DFT results

Crystal  Symmetry  Case  Theory  Remark  Result  experimental value
LaMn₂NiIn₆  Pmmn, no. 59  -  PBE  -  total magnetic moment per atom 0.00 μB per atom  -
YHg  Pm3̄m, no. 221  +2% biaxial strain in the (001) plane, other dimensions held  PBEsol  -  DOS within ~0.2 eV of E_F 1.139 states/eV per atom; avg. Fermi velocity v_F 3.271 10⁵ m/s; elastic strain energy 9.334 meV/atom; mean in-plane stress (negative in compression) 2.940 GPa  -
A15 Zr₃Au  -  -  PET-OMat-S (machine-learned potential)  -  volume 21.2 Å³ per atom  volume 20.64 Å³/atom (diffraction)
MgCu₂VO₄  P6̄m2, no. 187  -1.5% biaxial strain in the (0001) plane  r²SCAN  doubtful  DOS within ~0.2 eV of E_F 0.160 states/eV per atom  -
Nb2Re2Se7Te  Pm  -3% biaxial strain in the (001) plane  PBE+D3(BJ)  -  volume 19.8 Å³ per atom  -
Ag₂NiSn  Pmm2, no. 25  -  SevenNet-0 (machine-learned potential)  without LO-TO splitting  highest Γ-point phonon frequency 181 cm⁻¹  -
GaScAlInN₄  Cm, no. 8  -  GLLB-SC  -  CBM effective mass 0.22 m0  -
CsW₂N₆  Fd3̄m, no. 227  -  PBE  -  theoretical density 6.257 g/cm3; mean nearest-neighbor separation 2.148 Å; a-axis length 10.75 Å; N-site bond length averaged over the 2 nearest neighbours 1.985 Å  -